Q: What does DFT-PBE give for Fe2ScIn3S8 in R-3m, #166 (-0.75% isotropic strain within the (0001) plane)?
A: The volume per atom is 21 Å3/atom.

Task: estimate the DFT-PBEsol result for BaSrCd4Si4 in Cm, #8 (+3% isotropic strain within the (001) plane).
Answer: volume per atom 24 Å3/atom

Experiment gives unstrained Sn (I41/amd) a volume of 27.06 Å³/atom (298 K, diffraction).
Q: What does LAK give for Sn in P4/nmm, #129 (+1% uniaxial strain parallel to [001]) (remark: doubtful: it relaxed to a cell whose proportions differ from the given one's by over 8%)?
A: The volume per atom is 32 Å3/atom.

Task: estimate the DFT-PBEsol result for TiCrAlC in P3m1, #156 (under 2 GPa pressure).
Answer: volume per atom 12 Å3/atom

Experimentally, Si3N4 (P63/m) has a volume of 10.40 Å³/atom (295 K, diffraction).
Task: estimate the PET-OMAD-S (machine-learned potential) result for beta-Si3N4.
Answer: volume per atom 10 Å3/atom

Task: estimate the DFT-r2SCAN result for Ti6CN5 in C2/m, #12 (+1.5% isotropic strain within the (100) plane).
Answer: volume per atom 10 Å3/atom

Task: estimate the DFT-r2SCAN result for HfGe in F-43m, #216.
Answer: volume per atom 28 Å3/atom

Task: estimate the MACE-MPA-0 (machine-learned potential) result for Y2Ti2O5Se2 in I4/mmm, #139 (under 4 GPa pressure).
Answer: volume per atom 16 Å3/atom

Q: What does PBE+U give for RbMnTa2O7 in Pmc21?
A: The volume per atom is 14 Å3/atom.

Experiment gives unstrained Li2SO4 (P21/c) a volume of 11.70 Å³/atom (diffraction).
Q: What does DFT-r2SCAN give for β-Li2SO4 in P21/c, #14 (-1.5% uniaxial strain parallel to [010])?
A: The volume per atom is 12 Å3/atom.

Q: What does rVV10 give for Pb2Si4CGe5 in P3m1, #156?
A: The volume per atom is 23 Å3/atom.

When unstrained BaTiO3 (P4mm) is measured, the volume is 12.86 Å³/atom (diffraction).
Task: estimate the PBEsol+U result for tetragonal BaTiO3 (+1% isotropic strain within the (001) plane) (remark: doubtful).
Answer: volume per atom 13 Å3/atom

Q: What does DFT-PBEsol give for Fe3SO6 in R3, #146 (under 15 GPa pressure)?
A: The volume per atom is 10 Å3/atom.

Q: What does PET-OMat-S (machine-learned potential) give for Hf3NiSi4 in Pm, #6 (+1.5% isotropic strain within the (010) plane)?
A: The volume per atom is 17 Å3/atom.

Task: estimate the DFT-PBEsol result for Al3GaO6 in R-3 (+2% biaxial strain in the (0001) plane).
Answer: volume per atom 9 Å3/atom

Experimentally, ZrGeO4 (I41/a) has a volume of 10.41 Å³/atom (diffraction).
Q: What does DFT-PBEsol give for ZrGeO4 in I41/a?
A: The volume per atom is 10 Å3/atom.